Simulation summary

PbSnO3 (space group Amm2), +0.75% biaxial strain in the (010) plane
functional: PBE
strain energy per atom: 0.988 meV/atom
mean in-plane stress (negative in compression): 1.638 GPa

trigonal cadmium mercury zinc sulfide Cd₂HgZn₃S₆ (space group #156), on the lattice of Mg2HgZn3S6
functional: HSE06@PBE
theoretical bandgap energy: 1.93 eV

trigonal MnVCS (space group #156), +1.2% biaxial strain in the (0001) plane
functional: PBE
net magnetization: 0.48 Bohr magnetons per atom

trigonal In₆P₂As₃Sb (space group #156), +1% biaxial strain in the (0001) plane
functional: r2SCAN
strain perpendicular to the (0001) plane: -0.978 %

rhombohedral ordered Ge₀.₇Si₀.₃ (space group #160)
functional: r2SCAN
hole eff. mass (directional harmonic avg.): 0.121 mₑ

trigonal B₂NAs (space group #156)
functional: PBE
lattice parameter along the a axis: 3.016 Å
unit-cell parameter c: 5.034 Å
ρ: 4.630 g/cc
⟨d_NN⟩: 1.733 Å

Li2ZnTiH8 (space group P-1), at 5 GPa
functional: CHGNet 0.3.0 (machine-learned potential)
volume: 7.2 Å³/atom

tetragonal vanadium ruthenium nitride VRuN (space group #119)
functional: r2SCAN
electronic density of states near the Fermi level (within about 0.2 eV): 0.786 states/eV per atom

ScSbSeTe₂, two-dimensional structure
functional: vdW-DF-cx
theoretical bandgap energy: 1.21 eV

monoclinic InGa₂Sb₂As (space group #8)
functional: PET-MAD-S 1.6 (machine-learned potential)
bulk modulus B_0: 50 GPa

trigonal silver lead oxide Ag₅Pb₂O₆ (space group #162), -1.2% uniaxial strain along [0001]
functional: PET-OMat-S (machine-learned potential)
volume: 15.8 Å³/atom
experiment: unstrained Ag5Pb2O6 (P-31m): volume = 15.03 Å³/atom (diffraction)

cubic intermetallic CaPb₃ (space group #221)
functional: PBEsol
remark: doubtful
electronic density of states near the Fermi level (within about 0.2 eV): 0.368 states/eV per atom
mean magnitude of the group velocity on the Fermi surface: 5.384 10⁵ m/s

hexagonal ordered MgTe₀.₅Se₀.₅ (space group #187)
functional: revTPSS
remark: doubtful: it includes the strain energy of another functional's geometry
enthalpy of formation: -1.10 eV atom⁻¹

anti-CdCl2-type Cs₂O, -1.2% biaxial strain in the (0001) plane
functional: PBEsol
remark: without LO-TO splitting
highest Γ-point phonon frequency: 297 cm-1

trigonal Ga₃Al₃N₅P (space group #156), -1% uniaxial strain along [1-100]
functional: PBE
lattice parameter along the a axis: 3.244 Å
unit-cell parameter c: 16.22 Å
ρ: 4.366 g/cc
⟨d_NN⟩: 1.971 Å
min. P–1NN distance: 2.223 Å
distance from P to its farthest first-shell neighbor: 2.386 Å

monoclinic ordered Ga₀.₅In₀.₅N (space group #8)
functional: PBE
remark: doubtful: the gap is so narrow that the bands may be inverted
electron band mass: 0.04 mₑ

orthorhombic potassium bismuth chromium oxide KBiCrO₃ (space group #44)
functional: PBE
electronic density of states near the Fermi level (within about 0.2 eV): 0.261 states/eV per atom
spin polarization near E_F: 41.23 %
largest on-site spin moment: 2.660 Bohr magnetons

orthorhombic AuFeOTe (space group #67), -0.75% biaxial strain in the (001) plane
functional: PBE
largest on-site spin moment: 3.140 Bohr magnetons
strain energy per atom: 1.122 meV/atom
mean in-plane stress (negative in compression): -1.340 GPa

1T-RhTe₂ (space group #164)
functional: PW91
theoretical bandgap energy: 0.00 eV
experiment: RhTe2 (phase not stated): band gap = 0 eV (a metal, no gap)

ReMn5Pt2 (space group P4/mmm)
functional: PBE
net magnetization: 0.39 Bohr magnetons per atom

diopside (CaMgSi₂O₆), -1.5% uniaxial strain along [010]
functional: PBE
volume: 11.3 Å³/atom
experiment: unstrained CaMgSi2O6 (C2/c): volume = 10.98 Å³/atom (diffraction)

monoclinic intermetallic Ag₂Cu₃Al₃ (space group #12), at 6 GPa
functional: r2SCAN
electronic density of states near the Fermi level (within about 0.2 eV): 0.211 states/eV per atom

monoclinic hafnium titanium vanadium oxide HfTi₂VO₈ (space group #8)
functional: PBEsol
largest on-site spin moment: 0.901 Bohr magnetons

cubic PbZrO₃ (space group #221)
functional: PBE
volume: 14.8 Å³/atom
experiment: PbZrO3 (Pbam): volume = 14.27 Å³/atom (100 K, diffraction)

YSc2In2N5 (space group Cmmm)
functional: HSEsol
remark: doubtful: it includes the strain energy of another functional's geometry
energy relative to the I4mm ordering: 3.258 meV/atom

tetragonal lutetium tantalum oxide LuTaO₄ (space group #109)
functional: PBE
enthalpy of formation: -3.16 eV atom⁻¹

trigonal PbMnPAs (space group #156)
functional: PBE
electronic density of states near the Fermi level (within about 0.2 eV): 0.566 states/eV per atom
mean magnitude of the group velocity on the Fermi surface: 4.417 10⁵ m/s

tetragonal zirconium tin oxide ZrSnO₄ (space group #115)
functional: LAK
theoretical bandgap energy: 2.64 eV

monoclinic ordered NiGe₀.₂₅Si₀.₇₅ (space group #6)
functional: PET-OMat-S (machine-learned potential)
bulk modulus B_0: 156 GPa

trigonal ordered As₂Se₀.₅S₀.₅ (space group #164)
functional: PBE+D3(BJ)
remark: doubtful: it relaxed to a cell whose proportions differ from the given one's by over 8%
electronic density of states near the Fermi level (within about 0.4 eV): 0.379 states/eV per atom

HfTi6C7 (space group R-3m), at 12 GPa
functional: PBE
theoretical bandgap energy: 0.00 eV

β-SrBr₂ (space group #225)
functional: MACE-MPA-0 (machine-learned potential)
Voigt–Reuss–Hill shear modulus: 8.11 GPa
E_Hill: 22.19 GPa
stiffness matrix element C11: 58.04 GPa
stiffness matrix element C12: 12.81 GPa
stiffness matrix element C44: 3.40 GPa
Poisson's ratio ν_H in the Hill approximation: 0.367